Computed values

formula & symmetry & system & functional & remark & result & lab value \\
\hline
Zn2AuInTe4 (zinc gold indium telluride) & I-4, tetragonal & (103) face & r2SCAN & - & E_surf 0.3 J/m² & - \\
ordered Cd0.5Zn0.5I2 & I4_1cd, tetragonal & - & r²SCAN+rVV10 & - & formation enthalpy -0.7 eV per atom & - \\
intermetallic Pt5Zn4Ga & Pmmm, orthorhombic & - & r2SCAN & - & ρ_calc 15.21 g/cc; E_compound − E_competing phases 22 meV/atom; E_coh 4.32 eV per atom; Fermi-level density of states 0.21 per eV per atom & - \\
Pd3H2 & R-3c & - & r2SCAN & - & net magnetization 0.0 μB/atom & - \\
Cs7GaAs2 (cesium gallium arsenide) & Immm, orthorhombic & - & r2SCAN & - & net magnetization 0.0 μB/atom & - \\
In4Se2S3 & C2/m, monoclinic & - & r²SCAN+rVV10 & - & difference in reflectivity between polarization directions at a wavelength of 555 nm 6 points & - \\
Li3Zr3TiNi4In3Pb & Cm & - & HSE06 & - & calculated smallest direct band-gap energy E_g,dir 0.67 eV; ρ_calc 7.76 g/cc; E_compound − E_competing phases 45 meV/atom & - \\
intermetallic Li2TlAl & F-43m, cubic & - & r²SCAN, for the best-conducting or the mean polarisation & above a zero of ε1 at 0.48 eV that is too damped to count & first plasmon energy E_p (best-conducting or mean polarisation) 11.77 eV & - \\
Li2BaBe4P4 (lithium barium beryllium phosphide) & I4/mmm, tetragonal & temperature: 300 & Boltzmann equation in PET-MAD, on a structure that the potential relaxed and DFT didn't & - & MLIP-BTE ⟨κ_lat⟩ at 300 K 4.10 W/m-K; mean phonon thermal conductivity κ_ph at 300 K for isotopically pure material (Boltzmann transport, machine-learned force field) 4.15 W/m-K; mode-averaged relative phonon linewidth ⟨Γ/ω⟩ (MLFF + BTE, 300 K) 3.36 %; relative coherence contribution to the lattice thermal conductivity at 300 K (BTE, machine-learned potential) 6.56 %; fractional four-phonon scattering rate Γ_4/Γ_tot of heat-carrying phonons at 300 K from the Boltzmann transport equation (BTE) using an ML interatomic potential 12.9 %; phonon mean free path at 50% cumulative lattice thermal conductivity at 300 K (BTE, machine-learning potential) 8.0 nm & - \\
InGaSe3 (indium gallium selenide) & R3m, rhombohedral & - & r²SCAN+rVV10 & - & shear modulus of elasticity 20 GPa; Young's modulus 51 GPa & - \\
chalcopyrite CdSnAs2 & - & - & HSE06 & - & net magnetization 0.0 μB/atom & - \\
GeS2 & P4_2/nmc, tetragonal & - & r²SCAN+D4 & - & shear modulus of elasticity 19 GPa; Young's modulus 47 GPa & GeS2 (amorphous): shear modulus 6.06 GPa (glass, listed for glass transition range), Young's modulus 20 GPa \\
FeV2O6 & C2/c & - & r²SCAN+U & - & maximum magnetic moment on an individual atom 3.32 Bohr magnetons; net magnetization 0.00 T; FM stabilisation energy against the most favourable competing order -5 meV per magnetic atom & - \\
Be2B2O5 & Cm, monoclinic & temperature: 300 & HSE06 & - & maximum directional lattice thermal conductivity κ_lat at T = 300 K (BTE with HSE06 force constants) 189.86 W/m-K; directionally averaged lattice thermal conductivity κ_L of the isotopically pure crystal at 300 K from the HSE06 phonon BTE 113.20 W/m-K; τ_4ph⁻¹/τ_tot⁻¹ for heat-carrying phonons at T = 300 K (HSE06, Boltzmann equation) 2.0 %; thermal-conductivity-weighted median phonon mean free path at 300 K from HSE06 BTE calculations 128.2 nm; a-axis lattice thermal conductivity at 300 K (BTE, HSE06) 80.09 W/m-K; lattice thermal conductivity κ_b at 300 K from HSE06 BTE calculations 189.86 W/m-K & - \\
Sr2GeAs4 & I-42d & - & HSE06 & - & calculated smallest direct band-gap energy E_g,dir 0.72 eV & - \\
Ag2PSe3 & C2/m, monoclinic & - & r2SCAN & - & ρ_calc 5.50 g/cc; E_compound − E_competing phases 51 meV/atom; E_coh 2.91 eV per atom & - \\
Rb3LiBr4 & P4/nmm & - & r²SCAN+rVV10 & - & calculated E_gap 4.2 eV & - \\
Rb3AgAu3 & Cmcm & - & r²SCAN, from the optical spectrum & - & Drude plasma frequency 3.06 eV & - \\
Zn5OS4 & I-4, tetragonal & - & HSE06 & - & calculated E_gap 2.9 eV & - \\
Nb2ReRu & Fm-3m & - & r2SCAN & - & net magnetization 0.0 μB/atom & - \\
rock-salt ScSe & - & - & anisotropic Eliashberg theory in PBEsol & - & critical temperature within the anisotropic Migdal–Eliashberg formalism 8.4 K & - \\
ZnGa4P4S & R3m, rhombohedral & - & HSE06 & - & calculated E_gap 2.0 eV & - \\
LiBeP & R3m & - & r2SCAN & - & cell volume per atom 13 Å³/atom & LiBeP (P4/nmm): volume 13.15 Å³/atom (diffraction) \\
intermetallic SrAlSn & P3m1, trigonal & - & r2SCAN & - & net magnetization 0.0 μB/atom & - \\
AuCu3-type LaSn3 & - & - & r2SCAN & - & ρ_calc 7.43 g/cc; E_compound − E_competing phases 3 meV/atom; E_coh 3.99 eV per atom; Fermi-level density of states 0.71 per eV per atom & - \\
intermetallic Ta5Nb2 (21-30) surface & P6/mmm, hexagonal & - & r2SCAN & - & electron work function 3.8 eV & - \\
Sc3NbN4 (scandium niobium nitride) & Pm-3m, cubic & - & PBEsol & - & shear modulus of elasticity 185 GPa; Young's modulus 445 GPa & - \\
Ta3V5O15 (tantalum vanadium oxide) & P-1, triclinic & - & r²SCAN+U & - & shear modulus of elasticity 91 GPa; Young's modulus 237 GPa & - \\
ordered LuI0.5Br2.5 & F222, orthorhombic & - & r2SCAN & - & shear modulus of elasticity 3 GPa; Young's modulus 8 GPa & - \\
intermetallic CoAg3 & P4/nmm, tetragonal & - & r2SCAN & the magnetic order is undecided & maximum magnetic moment on an individual atom 2.12 Bohr magnetons; net magnetization 0.36 T; Fermi-level spin polarization magnitude 40 %; FM stabilisation energy against the most favourable competing order 0.0 meV per magnetic atom & - \\
Cs5SnP3 (cesium tin phosphide) & C2/m, monoclinic & - & r2SCAN & - & compression modulus 10 GPa & - \\
Ag2InGaTe2Se2 & P1, triclinic & - & r2SCAN & - & lattice thermal conductivity along the a axis at 300 K from the Boltzmann transport equation with r2SCAN 0.97 W/m-K; κ_L along b at 300 K (r2SCAN, phonon BTE) 1.01 W/m-K; κ_L,c(300 K) from DFT (r2SCAN) + phonon BTE 1.00 W/m-K; phonon mean free path at which the normalized cumulative κ_L reaches 0.5 (BTE with r2SCAN, T = 300 K) 52.0 nm; isotopically pure average lattice thermal conductivity at 300 K (r2SCAN, BTE) 1.01 W/m-K; Γ_4ph/Γ_total of heat-carrying phonons at 300 K (r2SCAN, BTE) 24.5 % & - \\